Simulation summary

HSE06@PBE run on SiWO5 (space group I4mm) finished: computed minimum direct band gap = 3.477 eV
PET-OMat-S (machine-learned potential) run on Be₃CdS₃Se (space group R3m) finished: K0 = 71 GPa
vdW-DF-C09 run on NiBr2 (space group R-3m) finished: volume per atom = 21.8 Å³/atom; vs experiment: volume = 24.21 Å³/atom (diffraction)
DFT-PBEsol run on MnFeNi6 (space group Fm-3m) (remark: doubtful: it includes the strain energy of another functional's geometry) finished: ΔEf = -0.08 eV atom⁻¹
DFT-PBEsol run on Pb₃HfSn₂O₉ (space group Cmmm) (remark: doubtful) finished: mh* (harmonic average over directions) = 1.601 m_0
PET-OMat-S (machine-learned potential) run on Fe₂PtPdNi₈ (space group P2/m) finished: Hill shear modulus = 82.32 GPa, Hill-averaged Young's modulus = 212.8 GPa, isotropic Poisson ratio (VRH) = 0.293, polycrystalline P-wave velocity = 5.210 km/s, polycrystalline transverse sound velocity = 2.821 km/s, θD from the mean sound velocity = 411.6 K
DFT-PBEsol run on Zn₂Sn₃O₈ (space group P6₃mc), under biaxial strain of -1% in the (0001) plane finished: strain perpendicular to the (0001) plane = 1.167 %
EAM (force field) run on Fe₂Co₃Ni₃ (space group P4mm), under biaxial strain of +1.5% in the (110) plane finished: strain energy = 4.584 meV/atom, avg. in-plane stress (+ = tension) = 4.308 GPa
TPSS run on Cu3Au-type PdAu₃ (remark: doubtful) finished: N(E) within ~0.2 eV of EF = 0.307 states/eV per atom
PBE+D3(BJ) run on In₃GaTeSe₃ (space group P3m1), uniaxial strain ∥ [0001]: +1% finished: length of lattice vector a = 4.040 Å, lattice parameter c = 16.90 Å, ρ_calc = 5.412 g cm⁻³, ⟨dNN⟩ = 2.656 Å, distance from gallium to the closest atom in its first coordination shell = 2.625 Å, longest Ga–neighbour distance in the first coordination sphere = 2.673 Å
optB88-vdW run on ZrNb5N6 (space group Cmmm), at 9 GPa finished: N(E) within ~0.4 eV of EF = 0.435 states/eV per atom
DFT-r2SCAN run on CuPtNiAl₃ (space group Amm2) finished: ρ_calc = 8.454 g cm⁻³, ⟨dNN⟩ = 2.525 Å, length of lattice vector a = 3.064 Å, b = 4.133 Å, lattice parameter c = 12.35 Å, average distance from the Cu site to its 8 nearest neighbors = 2.577 Å
DFT-r2SCAN run on InGa₅As₅Sb (space group P3m1) finished: volume per atom = 24.7 Å³/atom
DFT (LDA) run on SnSiS₂Te₂ (space group Pm) finished: N(E) within ~0.2 eV of EF = 0.387 states/eV per atom
r²SCAN+D3(BJ)-ATM+SOC run on NbMoSe₂S₂ (space group P-6m2) finished: computed energy band gap = 0.00 eV
DFT-PBEsol run on Cr3MnSe4 (space group P2/m), +3.6% uniaxial strain along [100], other dimensions held finished: ⟨dNN⟩ = 2.555 Å, distance from selenium to the closest atom in its first coordination shell = 2.531 Å, longest Se–neighbour distance in the first coordination sphere = 2.609 Å
PBE+U run on KNiAsO4 (space group R-3) finished: largest atomic spin magnetic moment = 1.790 μ_B; vs experiment: ordered moment = 1.8 μB (for Ni, neutron powder diffraction)
GLLB-SC run on TiO₂ (space group P6₂22) (remark: doubtful) finished: mh* (harmonic average over directions) = 2.426 m_0; vs experiment: TiO2 (anatase, I41/amd): hole mass = 0.8 m_e (298 K)
DFT-PBEsol run on K₃ZnH₅ (space group I4/mcm) finished: length of lattice vector a = 7.347 Å, lattice parameter c = 10.99 Å, ρ_calc = 2.101 g cm⁻³, ⟨dNN⟩ = 2.116 Å, distance from zinc to the closest atom in its first coordination shell = 1.643 Å, longest Zn–neighbour distance in the first coordination sphere = 1.643 Å; vs experiment: a = 7.582, c = 11.167 Å (diffraction)
MACE-MPA-0 (machine-learned potential) run on TaNiAl₂ (space group I-4m2) finished: C44 = 55.74 GPa, isotropic Poisson ratio (VRH) = 0.358
PET-OMat-S (machine-learned potential) run on Ti₂Ru₄RhAl₃ (space group P4mm) finished: lowest optical-branch frequency at the BZ center (negative for an imaginary mode) = 70.76 1/cm
DFT-PBEsol run on SnZnSeTe (space group P3m1) finished: ΔEf = -0.26 eV atom⁻¹
PBE+U run on AgNiTi₂F₁₁ (space group C2/m) finished: magnetic moment per atom = 0.13 μB/atom
DFT-PBEsol run on Ge₂Bi₂Te₅ (space group Cm), uniaxial strain ∥ [010]: -3% finished: longest Te–neighbour distance in the first coordination sphere = 3.323 Å, mean transverse normal strain = 0.306 %
r²SCAN+D3(BJ) run on AgVO₃ (space group Fd-3m) finished: electron band mass = 0.61 m_0
DFT-PBE run on Zn₆S₃Se₂Te (space group P3m1) finished: ΔEf = -0.68 eV atom⁻¹
DFT (LDA) run on In₃Ga₂P₅ (space group I-4m2), uniaxial strain ∥ [100]: +1.2% finished: mh* (harmonic average over directions) = 0.165 m_0, strain energy = 1.074 meV/atom, longitudinal stress in uniaxial tension (+) or compression (−) = 1.242 GPa
DFT-PBE run on NiCu (space group Pmmn) finished: N(E) within ~0.2 eV of EF = 0.971 states/eV per atom, Fermi-surface average of vF = 2.320 10⁵ m/s, spin polarization around the Fermi energy = -46.89 %, largest atomic spin magnetic moment = 0.308 μ_B
r²SCAN+rVV10 run on NbOI2 (space group C2), -2% uniaxial strain along [001] finished: computed energy band gap = 1.08 eV; vs experiment: NbOI2 (C2): optical gap = 1.74 eV (nanostructure, 100 nm, optical absorption)
PET-OMat-S (machine-learned potential) run on MnFeNi₂ (space group Pmmm), under biaxial strain of -2% in the (100) plane finished: strain energy = 8.057 meV/atom, avg. in-plane stress (+ = tension) = -5.441 GPa
PET-MAD-S 1.6+D3(BJ) (machine-learned potential) run on ScInN₂ (space group C2/m), under biaxial strain of +1% in the (001) plane finished: volume per atom = 12.0 Å³/atom
DFT-r2SCAN run on β-brass (CuZn) (space group Pm-3m) (remark: doubtful) finished: Fermi-surface average of vF = 14.01 10⁵ m/s